Computed values

Crystal	Symmetry	Case	Theory	Remark	Highest optical phonon frequency at Γ [cm⁻¹]	experiment
rhombohedral ordered Cd0.75Hg0.25S0.5Se0.5	R3m, rhombohedral	-	PET-OMat-S (machine-learned potential)	without LO-TO splitting	262	-
triclinic manganese tungsten oxide	P-1, triclinic	keeping the CuWO4 lattice	r2SCAN	without LO-TO splitting	890	unstrained MnWO4 (P2/c): highest zone-centre phonon 885 cm⁻¹ (Raman scattering)
CuBS2	I-42d	-	PBEsol	without LO-TO splitting	659	-
hexagonal Y2Zn2Te (yttrium zinc telluride)	P-6m2, hexagonal	-	PBEsol	without LO-TO splitting	222	-
ScInO2	P63/mmc	-	HSE06	without LO-TO splitting	600	-
orthorhombic In2Al2NP3	Amm2, orthorhombic	-4.5% biaxial strain in (001), no Poisson relaxation	GFN1-xTB (tight binding)	without LO-TO splitting	487	-
rhombohedral HgGeF6	R-3, rhombohedral	-	AM05	without LO-TO splitting	583	-
rhombohedral Rb4HgP2 (rubidium mercury phosphide)	R-3m, rhombohedral	-	r2SCAN	without LO-TO splitting	324	-